DFT results

crystal  space group  case  method  result  lab value
Hg4Zn3Se2S5  C2  -  r2SCAN meta-GGA  shear modulus 21 GPa; Young's modulus 57 GPa  -
MgGeN2  Pca21, orthorhombic  -  r2SCAN meta-GGA  calculated band gap 3.3 eV  MgGeN2 (Pna21): band gap 4.28 eV (film, optical transmittance)
Al7O3(PO4)5  P1, triclinic  -  r2SCAN meta-GGA  volume 15 Å³ per atom  -
Pt6SbS11  P2/m  temperature: 300  r2SCAN meta-GGA  lattice thermal conductivity along c at 300 K by the Boltzmann equation in r2SCAN 3.72 W/(m K)  -
LiZr4Rh4Cu3Sn4  P-43m, cubic  -  r²SCAN+rVV10  density 9.08 g/cm³; energy above competing phases 46 meV/atom; cohesive energy 5.34 eV/atom  -
Tl2Ta3NbO11  C2/c  -  Meep, on r²SCAN with the gap of HSE06  efficiency of a flat lens's zone at 532 nm 63 %  -
CuIn2PSe2  I-4m2, tetragonal  temperature: 300  HSE06 hybrid DFT  lattice thermal conductivity in its best direction at 300 K by the Boltzmann equation in HSE06 8.77 W/(m K); mean lattice thermal conductivity with one isotope of each element at 300 K by the Boltzmann equation in HSE06 7.96 W/(m K); share of the heat-carrying phonons' scattering that is by four-phonon collisions in HSE06 at 300 K 18 %; free path beyond which half of the heat is carried at 300 K by the Boltzmann equation in HSE06 286.4 nm; lattice thermal conductivity along a at 300 K by the Boltzmann equation in HSE06 8.77 W/(m K); lattice thermal conductivity along b at 300 K by the Boltzmann equation in HSE06 8.77 W/(m K)  -
CrTiTaO6  P42nm, tetragonal  -  r2SCAN meta-GGA  largest atomic moment 2.39 μB; magnetisation 0.00 T; lead of parallel spins over the best other order -5 meV per magnetic atom  -